Calculated properties

With r²SCAN-L, we obtain for P(Se) (next to 1 Nb and 2 Ti) in a sheet of TiNb2Se6 (substitution level 1/18) a work function of 5.04 eV.

Calculations on Zn6S4SeTe (space group Cm, monoclinic) with B3LYP yield a calculated widest gap near the Fermi level of 2.210 eV and a calculated gap between filled and empty levels of 2.210 eV.

Calculations on neutral v(Mn) (8-fold site) in Al4Mn3 (space group I4/mmm, tetragonal) (35 atoms per supercell) with PBEsol yield a density of states within about 0.4 eV of the Fermi level of 0.636 states/eV per atom, a spin polarisation near the Fermi level of -23.80 %, a net spin moment of the cell of 2.794 μB and a largest spin moment on one atom of 1.252 μB.

Calculations on FeUSi (space group Pnma, orthorhombic) with PBEsol yield a lattice constant a of 7.223 Å, a lattice constant b of 3.833 Å and a lattice constant c of 6.398 Å. In the lab, it shows a = 6.996, b = 4.06, c = 6.856 Å (diffraction, on the paper's own axes).

With r²SCAN+SOC, we obtain for N(S) in WCs2SBr5 (space group I4mm, tetragonal) (substitution level 1/4) (remark: doubtful: it includes the strain energy of another functional's geometry) a substitution energy of 0.54 eV.

Calculations on Al2CuNi3 (space group P4/mmm, tetragonal) with LDA yield a formation energy of -0.50 eV/atom.

With PET-OMat-S (machine-learned potential), we obtain for the (010) ordered Cd0.4Zn0.6Se0.4Te0.6 surface (space group Cm, monoclinic) (film thickness 6.4 Å) a surface energy of 0.26 J/m2.

Calculations on a neutral Zn vacancy (site 1 of 2) in TaPd5Zn4 (space group P4/mmm) (40-atom cell) with r²SCAN yield a density of states within about 0.4 eV of the Fermi level of 0.331 states/eV per atom.

Calculations on the (010) Ga2RhMg3 surface (space group Immm, orthorhombic) (film thickness 8.8 Å) with HSE06 yield a work function of 4.17 eV.

With PET-MAD-S 1.6 (machine-learned potential), we obtain for Si(Al) in Al2PdFe (space group P4/mmm, tetragonal) (substitution level 1/16) a substitution energy of 0.09 eV.

Calculations on AlRuCrHf (space group F-43m, cubic) with HSE06 yield a calculated widest gap near the Fermi level of 0.617 eV, a calculated gap between filled and empty levels of 0.617 eV and a largest spin moment on one atom of 3.475 μB.

Calculations on the (10-10) Y3Sb2S surface (space group P-3m1, trigonal) (film thickness 3.6 Å) with PET-OMAD-S (machine-learned potential) yield a surface energy of 1.33 J/m2.